First-principles data

NbTe4 in No. 124
functional: r2SCAN+rVV10
computed band gap: 0.00 eV
measured: band gap 0 eV (metallic, no gap)

Li2CaHfF8 in No. 82
functional: HSE06
computed band gap: 9.48 eV

CsSbO2 in C2/c
functional: HSE06
computed band gap: 3.35 eV

Sr2YPaO6 in No. 225
functional: r²SCAN
computed band gap: 3.97 eV

LiGa3Sb2Se2 in No. 115
functional: r²SCAN
computed band gap: 0.34 eV

RbBaLaTi3O9 in No. 8
functional: HSE06
computed band gap: 3.20 eV

Na2TlSbS4 in No. 114
functional: r2SCAN+rVV10
computed band gap: 2.20 eV

Cs2Ge2Se5 in P-43m
functional: r2SCAN+rVV10
computed band gap: 2.25 eV

Na2PtH4 in No. 139
functional: HSE06
computed band gap: 3.22 eV

normal spinel Mg2TiO4 in No. 227
functional: r²SCAN
computed band gap: 5.00 eV

Ni2ZrSi in No. 194
functional: r²SCAN
computed band gap: 0.00 eV

CuP4S3Br in No. 2
functional: HSE06
computed band gap: 2.93 eV

Sc3TlC in No. 221
functional: r²SCAN
computed band gap: 0.00 eV

AgBr in F-43m
functional: HSE06
computed band gap: 2.43 eV
measured: AgBr (Fm-3m): band gap 2.5 eV (powder, UV-vis diffuse reflectance)

B4P4N4Se3 in No. 12
functional: HSE06
computed band gap: 2.79 eV

RaAcIn2 in No. 123
functional: r²SCAN
computed band gap: 0.00 eV

Ca5O(O2)4 in R-3m
functional: HSE06
computed band gap: 4.60 eV

CaAgBr3 in No. 167
functional: HSE06
computed band gap: 4.44 eV

SrCd2O3 in No. 160
functional: r²SCAN
computed band gap: 1.07 eV

Ba3Nb6Si4O26 in No. 189
functional: HSE06
computed band gap: 3.87 eV

KHoS2 in No. 166
functional: HSE06
remark: 4f levels left out
computed band gap: 3.15 eV

RbIn4Br5 in No. 123
functional: HSE06
computed band gap: 1.88 eV

CsLi4Cl5 in Pmc21
functional: HSE06
computed band gap: 6.75 eV

cubic BaZrO3 in No. 221
functional: GW (G₀W₀@r2SCAN)
computed band gap: 5.16 eV
measured: band gap 5.0 eV (perovskite, powder, optical spectroscopy)